Simulation summary

GGA-PBEsol run on FeCu4S4 (I-42m, #121), under uniaxial strain of +3% in the [001] direction finished: volume = 16.2 Å³ per atom
SCAN run on YZr2Cu (P4mm, #99) finished: volume = 22.1 Å³ per atom
GGA-PBEsol run on NaAgZnSnS4 (I-4) finished: volume = 23.2 Å³ per atom
GGA-PBEsol run on cassiterite (SnO2) finished: volume = 12.2 Å³ per atom [experimental value: volume 11.92 Å³/atom (diffraction)]
r²SCAN run on ordered Sn0.5Si0.5PbO4 (P2/m, #10) finished: volume = 11.9 Å³ per atom
r²SCAN run on Ga4CO4 (I-4, #82), under uniaxial strain of +1% in the [110] direction finished: volume = 13.0 Å³ per atom
PET-OMAD-S (machine-learned potential) run on CsTlSe (P4/nmm) finished: volume = 36.5 Å³ per atom
PET-MAD-S 1.6 (machine-learned potential) run on ordered Mg0.75Zn0.25O (Cmmm, #65), (001) in-plane biaxial strain of +2% finished: volume = 9.7 Å³ per atom
r2SCAN+D3(BJ) run on CaCdAsH (P63mc), +0.5% uniaxial strain along [11-20] finished: volume = 19.8 Å³ per atom
GGA-PBEsol run on K2SrOsO6 (Fm-3m, #225) finished: volume = 15.7 Å³ per atom
r²SCAN run on Y5Sc3O4 (C2, #5) finished: volume = 18.5 Å³ per atom
rVV10 run on ZrGeS3Se (Cmc21) finished: volume = 23.1 Å³ per atom
GGA-PBEsol run on tetragonal PbTiO3, (110) in-plane biaxial strain of +3% finished: volume = 13.3 Å³ per atom [experimental value: unstrained PbTiO3 (P4mm): volume 12.66 Å³/atom (90 K, diffraction)]
MACE-MPA-0 (machine-learned potential) run on ordered RbGaSi0.5Ge0.5 (P-6m2, #187) finished: volume = 29.9 Å³ per atom
HSE run on TiPt6Pd (P4/mmm, #123), P = 10 GPa finished: volume = 14.4 Å³ per atom
HSE run on Cs2YbCl4 (I4/mmm, #139) finished: volume = 37.1 Å³ per atom